r²SCAN predicts that O4 Si1 Sn1 (space group Pc) has a lattice constant a of 5.236 Å, a lattice constant b of 5.303 Å and a lattice constant c of 9.075 Å.
GGA-PBEsol gives BaPtSi (space group P213) a lattice constant a of 6.618 Å, a density of 8.262 g/cm³, a mean distance to the nearest neighbour of 2.620 Å and a shortest distance between two atoms of 2.374 Å. Experimentally, it has a = 6.639 Å (powder X-ray diffraction).
GGA-PBEsol predicts that Fe2 O9 Se3 (space group P63/m) (remark: not the ground state) has a lattice constant a of 7.916 Å and a lattice constant c of 7.317 Å. When Fe2 O9 Se3 (P63/m) is measured, a = 7.872, c = 7.326 Å (293 K, diffraction).
PBE+D3(BJ) gives a Ge-on-In substitution (Ge_In) in beta-indium(II) selenide (space group P63/mmc) (substitution level 1/16) a lattice constant a of 4.031 Å, a lattice constant c of 16.79 Å, a mean distance from the doped site to its 4 nearest neighbours of 2.619 Å and a change in volume per atom of -0.504 %.
GGA-PBEsol gives Co1 Ir2 (space group Immm) a lattice constant a of 2.666 Å, a lattice constant b of 3.674 Å, a lattice constant c of 7.855 Å, a density of 19.14 g/cm³, a mean distance to the nearest neighbour of 2.588 Å and a shortest distance between two atoms of 2.578 Å.
GGA-PBEsol predicts that zinc-blende boron antimonide has a lattice constant a of 5.234 Å, a density of 6.142 g/cm³, a mean distance to the nearest neighbour of 2.266 Å and a mean distance from Sb to its 4 nearest neighbours of 2.266 Å.
GGA-PBEsol gives a S-on-As substitution (S_As) in As1 Cl1 Mg2 (space group P3m1) (ε_biaxial = -1.2%, strain plane (0001) in the ordered-cell basis, doping level 1/9) a lattice constant a of 3.984 Å, a lattice constant c of 6.564 Å, a mean distance from the doped site to its 6 nearest neighbours of 2.645 Å and a change in volume per atom of 0.472 %.
GGA-PBEsol gives Ti4C3 (space group C2/m) (under +3% of biaxial strain in the (10-10) plane) a lattice constant a of 5.827 Å, a lattice constant b of 3.623 Å and a lattice constant c of 8.509 Å.